TbCo2Ga3 (space group #63)
functional: PBE
average volume per atom: 15.9 Å³ per atom

Cd2ZnTe3 (space group #44), under uniaxial strain of -0.75% in the [001] direction
functional: MACE-MPA-0 (machine-learned potential)
average volume per atom: 34.2 Å³ per atom

phosphorus pentaselenide (P2Se5) (space group #43)
functional: PET-OMAD-S (machine-learned potential)
average volume per atom: 28.0 Å³ per atom
measured: P2Se5 (P21/c): volume 26.97 Å³/atom (295 K, diffraction)

BaSrMgTeO6 (space group #216)
functional: PBEsol
average volume per atom: 12.9 Å³ per atom